DFT results

MoO3 (molybdic oxide) in Pna2_1
functional: hybrid DFT (HSE06)
calculated least direct gap: 3.13 eV
calculated band gap with spin-orbit coupling: 3.07 eV
expt.: MoO3 (orthorhombic alpha-MoO3, Pnma): smallest direct gap 3.2 eV (nanostructure, diffuse reflectance spectroscopy), band gap 3.2 eV

MgFeCo2C in C2/m
functional: DFT (r2SCAN)
volume: 11 Å³/atom

MgH2 (magnesium dihydride) in Pbca
functional: DFT (r2SCAN)
mean Bader charge (Mg): 1.70 e
mean Bader charge (H): -0.85 e

C10H6N2O4S in P-1
functional: r2SCAN+rVV10 shifted to the HSE06 gap
refractive index at 589 nm (at 48° from a): 1.56
refractive index at 589 nm (at 51° from c): 2.12
refractive index at 589 nm (at 39° from b): 2.60

Y2CdCl8 in C2/m
functional: r2SCAN+rVV10
electron mass (along b): 0.88 m_e
electron mass (at 3° from c): 7.3 m_e
electron mass (at 3° from the normal to the bc plane): 9.8 m_e

Zr2Fe3Ru in P63/mmc
functional: DFT (r2SCAN)
width of hyperbolic range: 0.00 eV
mean interband ε2 from 800 to 2500 nm: 46

Cu3Zn13 in Amm2
functional: DFT (r2SCAN)
plasma frequency: 8.16 eV
rms Fermi velocity: 13.5 ×10⁵ m/s
resistivity times mean free path: 10.3 ×10⁻¹⁶ Ω m²
lowest plasma frequency: 8.00 eV
highest plasma frequency: 8.30 eV
resistivity times mean free path along best axis: 10.0 ×10⁻¹⁶ Ω m²

C10H13NO2S in P-1
functional: hybrid DFT (HSE06)
calculated least direct gap: 5.06 eV
calculated band gap with spin-orbit coupling: 4.97 eV

Sc3Cu in Pnma
functional: DFT (r2SCAN)
field gradient Vzz (Cu): 1.96 ×10²¹ V/m²
field gradient's asymmetry (Cu): 0.41
quadrupole coupling size (Cu): 10.4 MHz
highest NQR line (Cu): 5.37 MHz

C15H10BrFO3S in P-1
functional: hybrid DFT (HSE06)
calculated least direct gap: 4.17 eV
calculated band gap with spin-orbit coupling: 4.14 eV

CsRb2Sn2F7 in C2/m
functional: DFT (r2SCAN)
field gradient Vzz (Cs): 6.28 ×10²¹ V/m²
field gradient's asymmetry (Cs): 0.97
quadrupole coupling size (Cs): 0.520 MHz
highest NQR line (Cs): 0.100 MHz
field gradient Vzz (Rb): 5.09 ×10²¹ V/m²
field gradient's asymmetry (Rb): 0.12

AuGe12Si16P3 in P1
functional: DFT (r2SCAN)
electrons per atom (filled shells, Au 5d): 9.5
band centre from the valence band top (filled shells, Au 5d): -4.99 eV
electrons per atom (filled shells, Ge 4s): 1.3
band centre from the valence band top (filled shells, Ge 4s): -9.69 eV
electrons per atom (filled shells, Ge 4p): 2.7
band centre from the valence band top (filled shells, Ge 4p): -4.18 eV

La2Pt4In3Sn in P-4m2, Sn-119 Mossbauer data
functional: DFT (r2SCAN)
isomer shift against CaSnO3 or SnO2 (Sn): 1.63 mm/s
quadrupole splitting (Sn): 0.34 mm/s
field gradient Vzz (Sn): -4.07 ×10²¹ V/m²
field gradient's asymmetry (Sn): 0.00

Rb4CaZn3F12 in Im-3m
functional: DFT (r2SCAN)
field gradient Vzz (Rb): 2.90 ×10²¹ V/m²
field gradient's asymmetry (Rb): 0.00
quadrupole coupling size (Rb): 9.36 MHz
highest NQR line (Rb): 4.68 MHz
field gradient Vzz (Ca): 0.00 ×10²¹ V/m²
field gradient Vzz (Zn): -3.26 ×10²¹ V/m²

CaV2As2 in I4/mmm
functional: DFT (r2SCAN)
field gradient Vzz (Ca): -1.31 ×10²¹ V/m²
field gradient's asymmetry (Ca): 0.00
quadrupole coupling size (Ca): 1.30 MHz
highest NQR line (Ca): 0.278 MHz
field gradient Vzz (V): 2.25 ×10²¹ V/m²
field gradient's asymmetry (V): 0.00

Ca4Mn2O7 in Cmce
functional: r2SCAN+U
hole mass (along c): 0.85 m_e
hole mass (along b): 1.8 m_e